First-principles data

Q: What does r2SCAN give for Na2FeCrS4 (P2/c, monoclinic)?
A: The largest atomic moment is 3.81 μB and the magnetisation is 0.00 T.

Q: What does r2SCAN+U give for Ac2FeAlO6 (P4/mmm, tetragonal)?
A: The largest atomic moment is 3.88 μB, the magnetisation is 0.00 T and the lead of parallel spins over the best other order is -273 meV per magnetic atom.

Q: What does HSE06 give for LuAgF4 (Cm, monoclinic)?
A: The calculated least direct gap is 4.61 eV, the density is 7.76 g/cm³ and the energy above competing phases is 14 meV/atom.

Experimentally, Ba2TiO4 (P21/c) has a volume of 17.65 Å³/atom (diffraction).
Q: What does r2SCAN give for Ba2TiO4 (C2/m, monoclinic)?
A: The volume is 17.7 Å³/atom.